DFT results

| Compound | Symmetry | System | expt. | Functional | Remark | Result |
|---|---|---|---|---|---|---|
| rhombohedral Cs6Sb2Se7 | R3 | - | - | r2SCAN+rVV10 | - | density 4.20 g/cm³; energy above competing phases 43 meV/atom; cohesive energy 3.02 eV/atom |
| Au2S | Pn-3m | - | - | r2SCAN+rVV10 | - | formation energy -0.03 eV per atom |
| orthorhombic K21Na19Cl40 | Imm2 | - | - | hybrid DFT (HSE06) | - | calculated least direct gap 6.33 eV |
| CuAu-ordered InGaP2 | - | - | - | r2SCAN+rVV10 | - | density 4.51 g/cm³; energy above competing phases 28 meV/atom; cohesive energy 3.60 eV/atom |
| triclinic MgBeGa2Te5 | P1 | - | - | DFT (r2SCAN) | - | density 4.95 g/cm³; energy above competing phases 27 meV/atom; cohesive energy 3.05 eV/atom |
| Mg2RuGe | F-43m | - | - | DFT (r2SCAN) | - | volume 15.5 Å³ per atom |
| cubic MgIr | Pm-3m | - | - | DFT (r2SCAN) | - | magnetic moment 0.00 μB per atom |
| rhombohedral CaZrF6 | R-3 | - | - | r2SCAN+rVV10 | - | volume 15.9 Å³ per atom |
| tetragonal SrCaPb2S4 | P4/nmm | - | - | DFT (r2SCAN) | - | magnetic moment 0.00 μB per atom |
| monoclinic NaBeF3 | P21 | - | - | r2SCAN, of the electrons alone, at long wavelengths | - | birefringence 0.010; refractive index 1.335 |
| cubic Sr2OsH6 | Fm-3m | - | - | DFT (r2SCAN) | - | formation energy -0.69 eV per atom |
| cubic CaMgOsH6 | F-43m | element: H | - | PET-MAD, harmonic (on a structure that the potential relaxed and DFT didn't) | - | lowest optical phonon at Γ (negative if imaginary) by a learned potential 133 cm⁻¹; highest phonon at Γ without the LO shift by a learned potential 2018 cm⁻¹; lowest phonon among the waves that double the cell (negative if imaginary) by a learned potential 72 cm⁻¹; most imaginary phonon (negative, or 0 if there is none) by a learned potential 0 cm⁻¹; top of the phonon spectrum by a learned potential 2037 cm⁻¹; mean phonon frequency by a learned potential 790 cm⁻¹ |
| cubic Na6MgCl8 | Fm-3m | - | - | DFT (r2SCAN) | - | magnetic moment 0.00 μB per atom |
| tetragonal Na2SnSeCl2 | P4/nmm | - | - | r2SCAN+rVV10 | - | magnetic moment 0.00 μB per atom |
| ScTiH3 | P4/nmm | - | - | DFT (r2SCAN) | the magnetic order is undecided | magnetic moment 0.00 μB per atom |
| rhombohedral HfNb4SnC4 | R3m | - | - | DFT-PBEsol | - | formation energy -0.61 eV per atom |
| tetragonal Li5Mn2O2F5 | I4/mmm | - | - | derived from harmonic phonons (r2SCAN+U, with PBEsol+U's Born charges) | - | harmonic heat capacity per volume at 298 K by r2SCAN+U 3.75 MJ/(m³·K) |
| orthorhombic Ag3PS4 | Pmn21 | - | optical gap 2.43 eV (at room temperature, by diffuse reflectance) | DD-r2SCANH with spin-orbit coupling | - | calculated band gap 2.55 eV |
| orthorhombic RbYBr4 | Cmc21 | - | - | DFT (r2SCAN) | - | magnetic moment 0.00 μB per atom |
| hexagonal HfAuAl | P63mc | - | - | DFT (r2SCAN) | - | volume 18.3 Å³ per atom |
| monoclinic NaLiCu2Te2 | P21/m | - | - | hybrid DFT (HSE06) | - | calculated band gap 1.87 eV |
| hexagonal ZnAl | P63/mmc | wavelength: 633, thickness: 10 | - | PBEsol, from the optical spectrum | - | plasma energy of the free electrons 9.26 eV |
| Zr2SnC MAX phase | - | - | - | phonons alone in r2SCAN, at 300 K | - | mean free path of electrons at 300 K in r2SCAN 9.1 nm |
| cubic antiperovskite Ca3PbN | - | - | - | DFT-PBEsol | - | magnetic moment 0.00 μB per atom |